1. Ge₂Sb₄SeTe₇ (space group Pm): DFT (LDA) (remark: doubtful: it includes the strain energy of another functional's geometry) ΔHf -0.10 eV atom⁻¹
2. Al₂Hf₂Ni₃Pd (space group P3m1), -1.5% uniaxial strain parallel to [112̄0]: MACE-MPA-0 (machine-learned potential) volume 15.1 Å³ per atom
3. Ti4Ir2Co4NiPtAl4 (space group I-42m), +1% uniaxial strain along [001]: DFT (r2SCAN) lattice parameter along the a axis 5.968 angstrom, lattice constant c 12.06 angstrom, ρ_calc 9.072 g/cm^3, mean nearest-neighbour (NN) spacing 2.570 angstrom, minimum first-shell coordination distance d_min of Ni 2.554 angstrom, distance from Ni to its farthest first-shell neighbor 2.560 angstrom
4. MnO₃Sr (space group R3̄c): AM05 (remark: not the ground state) volume 10.9 Å³ per atom; vs measured: MnO3Sr (P63/mmc): volume = 11.64 Å³/atom (diffraction)